Simulation summary

When MnFe2 [Cmcm] (-1.2% biaxial strain in the (100) plane) is calculated with MEAM (force field), the volume is 11.8 Å³ per atom.
We ran r2SCAN on PbGaAlSe4 [P4/nbm] and found that its volume is 26.6 Å³ per atom.
We ran optB86b-vdW on YNbN2 [P63/mmc] (+3% biaxial strain in the (0001) plane) and found that its volume is 12.6 Å³ per atom.
When In3Al2As5 [R3m] (+3% uniaxial strain along [0001]) is calculated with vdW-DF3-opt1, the volume is 26.7 Å³ per atom.
When Co2Pt2NiAl [P4mm] is calculated with OFR2, the volume is 12.4 Å³ per atom.
When Au4In7Cu [P-43m] is calculated with r2SCAN, the volume is 22.6 Å³ per atom.
We ran r2SCAN on Ga4Se3S5 [P1] and found that its volume is 24.1 Å³ per atom.
We ran EAM (force field) on Ti3Ag [Pm-3n] (-3% biaxial strain in the (001) plane) and found that its volume is 17.6 Å³ per atom. Experiment gives unstrained Ti3Ag (P4/mmm) a volume of 17.31 Å³/atom (diffraction).
We ran HISS on BaSrAg2PAs [Imm2] and found that its volume is 25.6 Å³ per atom.
When BaCdOPo [P63mc] (+0.75% biaxial strain in the (10-10) plane) is calculated with r2SCAN, the volume is 29.9 Å³ per atom.
When β-disilver selenide is calculated with PBEsol, the volume is 19.0 Å³ per atom. Experimentally, Ag2Se (P212121) has a volume of 19.80 Å³/atom (diffraction).
When MgWRh2 [P4/mmm] is calculated with TM, the volume is 14.7 Å³ per atom.
We ran PET-OMat-S (machine-learned potential) on CSi3 [P-6m2] and found that its volume is 14.8 Å³ per atom.
When Hf2PtSe6 [R-3] is calculated with r2SCAN+D3(BJ), the volume is 24.3 Å³ per atom.
When Na2CdSiS2Se2 [Fmm2] is calculated with PET-OMAD-S (machine-learned potential), the volume is 25.8 Å³ per atom.
When Cd2SnS2Te [P3m1] is calculated with PBEsol, the volume is 30.5 Å³ per atom.
We ran optB86b-vdW on Sr2Cu2InSi [P4mm] and found that its volume is 23.7 Å³ per atom.
We ran PBEsol on RbNbO3 [R3m] and found that its volume is 13.4 Å³ per atom. In experiments on RbNbO3 (P-1), the volume is 17.24 Å³/atom (diffraction).
We ran r2SCAN on AgCu3In2 [P3m1] and found that its volume is 16.6 Å³ per atom.
We ran SG4 on MoWO6 [Cmm2] and found that its volume is 14.0 Å³ per atom.
When V2CP2 [C2/m] is calculated with BEEF-vdW, the volume is 11.6 Å³ per atom.
We ran BEEF-vdW on rhenium diboride [R-3m] (-1.6% biaxial strain in the (10-10) plane) and found that its volume is 8.8 Å³ per atom. Measurements on unstrained ReB2 (P63/mmc) find a volume of 9.08 Å³/atom (diffraction).
When hexagonal cadmium monosulfide (-1.5% uniaxial strain along [1-100]) is calculated with optB86b-vdW, the volume is 25.3 Å³ per atom. Experiment gives unstrained CdS (P63mc) a volume of 25.12 Å³/atom (diffraction).
We ran r2SCAN+D3(BJ)+SOC on Ca2Rh6GaSnGe2 [P-6m2] and found that its volume is 17.5 Å³ per atom.